{"formula": "Ga1 Li1 O4 Zn2", "sg": "I-42m, tetragonal", "xc": "HSE06", "computed band-gap energy [eV]": 3.60}
{"formula": "NaSc(SeO3)2", "sg": "P-3", "observed": "NaSc(SeO3)2 (Pnma): optical gap = 5.5 eV (298 K, UV-vis diffuse reflectance)", "xc": "HSE06", "computed band-gap energy [eV]": 5.53}
{"formula": "Na3NbO4 (trisodium niobate)", "sg": "C2/c, monoclinic", "xc": "HSE06", "computed band-gap energy [eV]": 5.68}
{"formula": "Al1 Be2", "sg": "Fd-3m, cubic", "xc": "r2SCAN", "computed band-gap energy [eV]": 0.00}
{"formula": "Ag1 Ba2 Li3 Te4", "sg": "Pmc21, orthorhombic", "xc": "evGW0", "computed band-gap energy [eV]": 3.03}
{"formula": "CdAs2 (cadmium diarsenide)", "sg": "I4122, tetragonal", "observed": "band gap = 1.0 eV (298 K)", "xc": "HSE06", "computed band-gap energy [eV]": 0.93}
{"formula": "La2HfO5", "sg": "Pnma", "xc": "r2SCAN", "computed band-gap energy [eV]": 4.59}
{"formula": "Nd1 O3 Tl1", "sg": "R-3, rhombohedral", "xc": "HSE06+D3", "remark": "4f levels left out", "computed band-gap energy [eV]": 3.04}
{"formula": "B4 W1 Y1", "sg": "Cmmm, orthorhombic", "xc": "HSE06", "computed band-gap energy [eV]": 0.00}
{"formula": "Hg1 K1 Sb1 Te3", "sg": "Pmn21, orthorhombic", "xc": "G0W0 with spin-orbit coupling", "computed band-gap energy [eV]": 1.69}
{"formula": "LiGaSiSe4", "sg": "I-4", "xc": "DD-r2SCANH with spin-orbit coupling", "computed band-gap energy [eV]": 3.88}
{"formula": "SrBe11As2P6", "sg": "I-4m2", "xc": "HSE06", "computed band-gap energy [eV]": 1.11}